{"compound": "2H-AgAlO₂", "measured": "AgAlO2 (Pna21): band gap 2.8 eV (powder)", "method": "DSH", "computed band gap [eV]": 3.34}